DFT results

* MoWCr2Si8 [P-1, #2]: DFT-PBEsol formation energy -0.5 eV per atom
* InAlBi2 [R-3m], (11-20) surface, 4.3 Å film: DFT (LDA) (remark: doubtful: it includes the strain energy of another functional's geometry) surface energy 0.5 J/m²
* bcc Fe(001) [Im-3m, #229], film 4.2 angstroms in thickness: DFT-PBEsol work function 3.9 eV [expt.: work function = 4.67 eV ((001) face)]
* Nowotny–Juza LiZnP(110), film 6.1 angstroms in thickness: DFT-PBE electron affinity 3.5 eV
* Ta2Si(101) [I4/mcm, #140], film 7.9 angstroms in thickness: DFT-PBEsol (remark: doubtful: it includes the strain energy of another functional's geometry) surface energy 3.0 J/m²
* TiNiGeSi(100) [Pmn2_1, #31], film 3.8 angstroms in thickness: DFT-PBEsol surface energy 1.5 J/m²
* In2Ga4P3Sb3 [Pmm2, #25], neutral antimony on the indium site (SbIn), simulation box of 24 atoms: DFT-r2SCAN mean outward shift of the defect site's first shell of neighbours 0.125 Å, largest shift of a host atom 0.268 Å
* Ga3P2As(11-20) [P3m1, #156], film 3.9 angstroms in thickness: DFT-PBEsol surface energy 0.6 J/m²
* In2Ga3AlAs6 [Cm, #8]: DFT-HSE06 theoretical band gap 1.1 eV
* InGaSeTe [P3m1, #156], sheet, thickness 1 layer: HSE06@PBE theoretical band gap 2.4 eV
* SnGeS2, sheet: MACE-MPA-0 (machine-learned potential) energy of mixing from GeS and SnS as such sheets -10.82 meV/atom
* Na2TaNbO6 [R3], N substituting for O (site 1 of 2), 1 in 18: WC (remark: doubtful: it includes the strain energy of another functional's geometry) substitution energy 4.8 eV
* GaAlNP [Pmm2, #25]: MACE-MPA-0 (machine-learned potential) shear modulus (Hill average) 44.62 GPa, Young's modulus (Hill average) 116.6 GPa, Poisson's ratio (Hill average) 0.307, Vickers hardness (empirical estimate) 6.737 GPa
* B-phase VO2(100), film 5.7 angstroms in thickness: DFT-PBE surface energy 0.3 J/m²
* anti-NiAs-type NbN: DFT-PBE density of states within about 0.2 eV of the Fermi level 0.206 states/eV per atom, mean Fermi velocity 4.485 10⁵ m/s
* PtNi2Cu2Al5 [P3m1], (11-20) surface, 7.9 Å film: DFT (LDA) mean distance to the nearest neighbour 2.394 Å, distance between the film's outermost nuclei 6.402 Å, shortest distance between two atoms 2.312 Å
* Cd4HgS5 [R3m, #160]: Stillinger-Weber (force field) elastic constant C44 34.49 GPa, Poisson's ratio (Hill average) 0.249, longitudinal speed of sound in a polycrystal 4.564 km/s, transverse speed of sound in a polycrystal 2.637 km/s, elastic Debye temperature 298.5 K
* Ta2O5 [Cmmm, #65], neutral tantalum self-interstitial (Ta_i), Ta-rich environment, 28 atoms per supercell: DFT (LDA) (remark: doubtful: it includes the strain energy of another functional's geometry) formation energy 2.5 eV
* Sc2Zn2InGaO8 [Cm, #8]: MACE-MPA-0 (machine-learned potential) highest zone-centre vibration of the computed cell 662.4 cm⁻¹, energy of mixing from ScZnInO4 and ScZnGaO4 in the R3m structure -1.928 meV/atom
* fcc Pd: DFT (LDA) (remark: doubtful: the average over energy may be far from the value at the Fermi level itself, and can even change the other way) density of states within about 0.4 eV of the Fermi level 1.651 states/eV per atom
* Zn2GeO4(110) [I-42d, #122], film 7.6 angstroms in thickness: DFT-PBEsol ionization potential 7.5 eV
* CuInS2 [P6_3/mmc, #194], indium-site zinc (ZnIn), 1 out of 8: PBE+D3 theoretical widest gap near the Fermi level 0.862 eV, theoretical gap between filled and empty levels 0.000 eV [expt.: undoped CuInS2 (chalcopyrite, I-42d): band gap = 1.53 eV (300 K)]
* Ta2Nb4C3N3 [P3m1, #156]: MACE-MPA-0 (machine-learned potential) shear modulus (Hill average) 146.4 GPa, Young's modulus (Hill average) 381.2 GPa, elastic constant C11 558.9 GPa, elastic constant C12 226.4 GPa, elastic constant C13 218.6 GPa, elastic constant C33 454.1 GPa
* W3Se5S, sheet: SCAN (remark: doubtful: the cell and its end members may not have kept one structure) energy of mixing from WS2 and WSe2 as such sheets 0.369 meV/atom
* TaTe4, (110) film, about 9 Å thick, with Se for the outermost Te: MS2 density of states within about 0.2 eV of the Fermi level 0.416 states/eV per atom
* B3 AlAs: DFT-PBE volume 24 Å³ per atom [expt.: volume = 22.67 Å³/atom (diffraction)]
* PtS2 [P-3m1, #164], sheet, thickness 1 layer: r²SCAN+rVV10 ionization potential 6.7 eV
* GeSe, Sb substituting for Ge in a sheet, 1 in 16: DFT-PBEsol substitution energy 0.9 eV
* Au2CoSn [P4mm, #99]: MS2 (remark: doubtful: the cell isn't fully relaxed) volume 17 Å³ per atom
* Ga2AlBi3(100) [I-4m2, #119], film 4.5 angstroms in thickness: DFT-PBEsol ionization potential 4.5 eV
* Cd2Hg2ZnTe5(11-20) [R3m, #160], film 6.9 angstroms in thickness: DFT-PBE surface energy 0.2 J/m²
* WSSe [Cm, #8], sheet, 2 monolayers: PET-OMat-S+D3(BJ) (machine-learned potential) cleavage energy 0.6 J/m²